First-principles data

Au [Fm-3m] was studied in r2SCAN, where its elastic constant C44 equals 26.19 GPa, its Poisson's ratio (Hill average) equals 0.443, its longitudinal speed of sound in a polycrystal equals 3.106 km/s, its transverse speed of sound in a polycrystal equals 0.995 km/s and its elastic Debye temperature equals 129.8 K. Measurements on it find a C44 of 42 GPa (fcc, 298 K), a Poisson's ratio of 0.44 (annealed), a longitudinal speed of sound of 3.24 km/s (polycrystal, 295 K), a transverse speed of sound of 1.2 km/s (polycrystal, 295 K) and a Debye temperature of 178 K (fcc, 298 K, calorimetric).
Within LDA, ordered CdS0.5Se0.25Te0.25 [Pmmm] (remark: doubtful) is found to have a density of states within about 0.2 eV of the Fermi level of 0.192 states/eV per atom.
Within MACE-MPA-0 (machine-learned potential), CuTaO3 [R-3c] is found to have a bulk modulus of 206 GPa.
Within PBEsol, NiPt3Si4 [Cmc21] ((001) biaxial strain, ε = -2%) is found to have a volume of 13.9 Å³/atom.
NbZr4N5 [R-3m] was studied in LDA, where its volume equals 11.4 Å³/atom.
ordered Sn0.75Si0.25O2 [P2] (ε_[100] = +1%, uniaxial) was studied in PBE, where its calculated smallest direct gap equals 1.521 eV.
rock-salt titanium nitride [Fm-3m] (ε_biax = +2% in the (110) plane, all other strains zero) was studied in MEAM (force field), where its energy relative to the unstrained cell equals 17.36 meV/atom and its mean in-plane stress, positive in tension equals 13.87 GPa.
Within PBE, ordered InGa0.5Al0.5Se3 [R3] (remark: doubtful: it includes the strain energy of another functional's geometry) is found to have a formation energy of -0.50 eV/atom.
cubic gallium antimonide was studied in RPBE+D3, where its shear modulus (Hill average) equals 29.56 GPa, its Young's modulus (Hill average) equals 73.48 GPa, its elastic constant C11 equals 74.76 GPa, its elastic constant C12 equals 34.07 GPa, its elastic constant C44 equals 37.97 GPa and its Poisson's ratio (Hill average) equals 0.243. When it is measured, the shear modulus is 35.4 GPa (zincblende, isotropic polycrystal average), the Young's modulus is 76 GPa (cubic, 298 K), the C11 is 88.87 GPa (single crystal, 293 K, ultrasonic), the C12 is 40.4 GPa (cubic, 298 K), the C44 is 43.4 GPa and the Poisson's ratio is 0.248 (isotropic average of measured elastic constants).
Within LDA, Sn2CGe [P-4m2] is found to have a lowest optical phonon at the zone centre (negative if imaginary) of 81.68 cm⁻¹.
Within HSEsol, ordered CdS0.25Se0.75 [R3m] is found to have a calculated smallest direct gap of 1.439 eV.
ordered Mg0.5Zn2.5P2 [P-42m] (in the MgZn5As4 lattice) was studied in PBE (remark: doubtful), where its density of states within about 0.2 eV of the Fermi level equals 0.140 states/eV per atom.
SnAgAl3 [Cm] (10 GPa) was studied in PBEsol, where its longest distance from Al to its first shell of neighbours equals 3.046 Å and its change in volume equals -10.08 %.
BiZnBa2Sb [Ima2] ((100) biaxial strain, ε = +2.4%) was studied in PET-OMat-S (machine-learned potential), where its volume equals 39.3 Å³/atom.
Sr2NCl [R-3m] (-4.5% biaxial strain in the (0001) plane) was studied in PET-MAD-S 1.6 (machine-learned potential) (remark: without LO-TO splitting), where its highest zone-center phonon frequency equals 426 cm-1.
A sheet of AlSe (+0.75% uniaxial strain along a shortest lattice vector) was studied in PBEsol+D3(BJ), where its electron affinity equals 3.55 eV.